Computed values

With LDA (VWN), we obtain for Mo2AlRh [Cmmm] (on the lattice of Mo2IrRh) a calculated band gap of 0.00 eV.
Calculations on NiO [Fm-3m] with LDA (VWN) (remark: not the ground state) yield a calculated band gap of 0.00 eV. As measured, it has a band gap of 4.0 eV (rocksalt (cubic)).
Calculations on rhombohedral TaCu3S3Te [R3m] with optB88-vdW yield a calculated band gap of 1.58 eV.
Calculations on tetragonal calcium magnesium germanide CaMg4Ge3 [P4/mmm] with PBEsol yield a calculated band gap of 0.00 eV.
Calculations on NaLiBe2Sb2 [P-3m1] with HSE06 yield a calculated band gap of 1.37 eV.
Calculations on monoclinic ordered Hf0.5Ti0.5O2 [P2/c] (in the unit cell of HfZrO4) with DD-r²SCANH yield a calculated band gap of 4.81 eV. In the lab, Hf0.5Ti0.5O2 (orthorhombic, Pbcn) shows an optical gap of 3.42 eV (film, as deposited, indirect allowed transition, XPS Hf:Ti 0.48:0.52, optical absorption).
Calculations on rhombohedral scandium indium sulfide ScInS2 [R3m] (ε_biax = -1.2% in the (0001) plane) with HSE06 yield a calculated band gap of 0.80 eV.
Calculations on Al4Sb3As [Pm-3m] with PBEsol yield a calculated band gap of 0.00 eV.
Calculations on cubic Ti-Mn-Rh-Pb compound TiMnRhPb [F-43m] with HSE06 (remark: doubtful) yield a calculated band gap of 0.46 eV.
With HISS+SOC, we obtain for orthorhombic magnesium mercury beryllium sulfide MgHgBeS3 [Imm2] a calculated band gap of 3.02 eV.
With HSE06, we obtain for MgAgAs [P4/nmm] a calculated band gap of 0.00 eV.
With HSE06, we obtain for tetragonal Y-Al-Sn compound Y6AlSn [P4/mmm] a calculated band gap of 0.00 eV.
Calculations on K4SiGeAs4 [I222] with HSE06 yield a calculated band gap of 1.55 eV.
With r²SCAN+rVV10, we obtain for CaNi3ZnAl [P2/m] (-1% uniaxial strain along [100]) a calculated band gap of 0.00 eV.
With PBEsol, we obtain for trigonal magnesium cadmium sulfide MgCd2S3 [P-3m1] (biaxially strained by -1.5% in the (0001) plane, cell otherwise fixed) a calculated band gap of 0.80 eV.
With B3LYP, we obtain for GeS2 [Fdd2] a calculated band gap of 3.92 eV. When GeS2 (phase not stated) is measured, the band gap is 3.4 eV.